At the DFT-PBEsol level, TiGeSi (F222) shows an a-axis lattice constant of 4.878 Å, a lattice constant b of 8.353 Å, a lattice constant c of 8.622 Å, a density of 5.618 g cm⁻³ and an avg. NN distance rNN of 2.572 Å.
According to DFT-HSE06, Hf2SrBaO6 (P4/mmm) has a calculated bandgap energy of 5.22 eV.
According to DFT-PBEsol, SiGe2N4 (P2_1/m) (+1.5% biaxial (001) strain at constant perpendicular cell length) has a calculated minimum vertical band gap of 2.526 eV.
According to DFT-r2SCAN, BaSO4 (Cmcm) has a calculated minimum vertical band gap of 6.462 eV.
At the SevenNet-0 (machine-learned potential) level, Al8SrBa (Cmmm) (uniaxial [100] strain of -1.6%) shows a frequency of the lowest Γ-point optical mode (negative values denote imaginary frequencies) of 41.75 cm⁻¹.
At the optB88-vdW level, Sn2ZrNbO8 (P-4m2) (fixed NbZrTi2O8 cell) (remark: doubtful) shows a DOS within ~0.4 eV of EF of 0.243 states/eV per atom.
According to HSE03, rhombohedral In2O3 has a calculated minimum vertical band gap of 2.233 eV. Measurements on In2O3 (cubic, Ia-3) find a band gap of 2.8 eV.
At the r²SCAN+rVV10 level, Si4GeSn3 (P2) (-3% equibiaxial strain in (001)) shows a calculated bandgap energy of 0.00 eV.
According to HSEsol, Ag5AsS4 (Cmc21) has a calculated minimum vertical band gap of 1.659 eV.
According to SevenNet-0 (machine-learned potential), WTiC (P3m1) has a compression modulus of 224 GPa.
According to MACE-MPA-0 (machine-learned potential), TaCuO3 (Cmcm) (remark: doubtful: it relaxed to a cell whose proportions differ from the given one's by over 8%) has an atomic volume of 16.8 Å³ per atom.
According to GFN1-xTB (tight binding), Mo3ReS8 (P-6m2) (remark: doubtful: it relaxed to a cell whose proportions differ from the given one's by over 8%) has a C33 of 78.69 GPa and a C44 of 5.08 GPa.
According to DFT-PBE, Ti2SiGe (Pmmm) (+0.5% biaxial strain in the (001) plane) has a DOS within ~0.2 eV of EF of 0.611 states/eV per atom, an energy difference ΔE with respect to the unstrained lattice of 0.457 meV per atom and a mean in-plane normal stress in the tension-positive convention of 0.887 GPa.
According to DFT-PBE, Zn3MgO4 (P3m1) has an atomic volume of 12.3 Å³ per atom.
According to PET-OMat-S (machine-learned potential), BaPbSn2O6 (P4/mmm) (at 10 GPa) has an atomic volume of 13.5 Å³ per atom.
According to DFT-PBE, AuFe4C2P (I4/mcm) has a total magnetic moment per atom of 1.06 μB/atom.
According to PET-OMat-S (machine-learned potential), InRh3Fe2 (P-3m1) (-1% equibiaxial strain in (11-20)) has an atomic volume of 14.6 Å³ per atom.
At the DFT-PBEsol level, Fe2Ru3Ni3 (Pmmm) shows an a-axis lattice constant of 3.562 Å, a lattice constant b of 3.615 Å, a lattice constant c of 7.295 Å, a density of 10.45 g cm⁻³, an avg. NN distance rNN of 2.535 Å and a shortest Ni–neighbor distance in the first coordination shell of 2.534 Å.
At the DFT-PBEsol level, perovskite MgGeO3 (Pnma) (+1% biaxial strain in the (001) plane, other dimensions held) shows an avg. NN distance rNN of 1.939 Å, a shortest Mg–neighbor distance in the first coordination shell of 2.044 Å and a distance from magnesium to the furthest atom in its first coordination sphere of 2.121 Å.
At the PBE+SOC level, Cd3Zr (I4/mmm) shows a DOS within ~0.2 eV of EF of 0.480 states/eV per atom.
At the PBE+D3(BJ) level, Zn3Cs2N2S (P6/mmm) (remark: doubtful: the gap is so narrow that the bands may be inverted) shows an electron band mass of 0.23 mₑ.
At the DFT-PBEsol level, TiSnSr2O6 (Pmm2) shows a calculated minimum vertical band gap of 2.818 eV.
At the HSE06@PBE level, Sn2CaSrO6 (P4/mmm) shows a calculated minimum vertical band gap of 3.785 eV.
At the SevenNet-l3i5 (machine-learned potential) level, Cd2MgSe3 (P6_3mc) shows a ΔE relative to the P3m1 ordered structure (33% unlike pairs) of 0.244 meV per atom.
At the optB88-vdW level, Sn2Cu5Ag (Pm) (+2% biaxial (010) strain at constant perpendicular cell length) (remark: doubtful) shows a DOS within ~0.2 eV of EF of 0.285 states/eV per atom.
According to DFT-PBE, LaNbO4 (I41/a) (+0.5% biaxial strain in the (001) plane) (remark: without LO-TO splitting) has an ω_max(Γ) of 780 cm⁻¹. In experiments on unstrained LaNbO4 (monoclinic fergusonite, C2/c), the highest zone-centre phonon is 803.4 cm⁻¹ (powder, 300 K, Raman spectroscopy).
According to PBE+D3(BJ), rhombohedral WS2 (remark: without LO-TO splitting) has an ω_max(Γ) of 433 cm⁻¹. Measurements on WS2 (P63/mmc) find a highest zone-centre phonon of 438.3 cm⁻¹ (powder, 300 K, infrared reflectance).
At the DFT-r2SCAN level, GeSnO4 (P63mc) shows a density of 2.891 g cm⁻³, an avg. NN distance rNN of 1.751 Å, an a-axis lattice constant of 5.922 Å, a lattice constant c of 9.658 Å and a mean distance d_avg of the 4 nearest atoms from the Sn site of 1.905 Å.
At the PBE0 level, GaB3N2P2 (Imm2) (+1.6% biaxial strain in the (010) plane, other dimensions held) shows a calculated bandgap energy of 2.91 eV.
At the DFT (LDA) level, CdI2-type PtSe2 shows an atomic volume of 19.2 Å³ per atom. Experiment gives it a volume of 20.18 Å³/atom (diffraction).
At the DFT-PBE level, BaCaOS (R3m) shows a density of 4.091 g cm⁻³, an avg. NN distance rNN of 2.739 Å, an a-axis lattice constant of 3.992 Å, a lattice constant c of 19.89 Å and a mean distance d_avg of the 6 nearest atoms from the Ca site of 2.751 Å.
According to DFT-PBE, PbSiGe2 (Pmm2) (+4.5% strain along [100], no Poisson relaxation) has an energy difference ΔE with respect to the unstrained lattice of 14.10 meV per atom and a uniaxial stress (+ tensile, − compressive) of 3.529 GPa.